Computed values

HSE gives CuO (R3m) an average volume per atom of 11.2 A^3/atom. Measurements on CuO (C2/c) find a volume of 10.13 Å³/atom (diffraction).

r²SCAN predicts that Pb<sub>2</sub>CoZnO<sub>2</sub>Se<sub>2</sub> (P3m1, no. 156) (remark: not the ground state) has a net magnetization of 0.38 μB/atom.

r²SCAN predicts that Y<sub>3</sub>LiNiCuAl<sub>3</sub> (P-6, no. 174) has an enthalpy of formation of -0.43 eV/atom.

optB86b-vdW gives In<sub>4</sub>GaPSb<sub>4</sub> (R3m, no. 160) (remark: doubtful: it includes the strain energy of another functional's geometry) an enthalpy of formation of -0.06 eV/atom.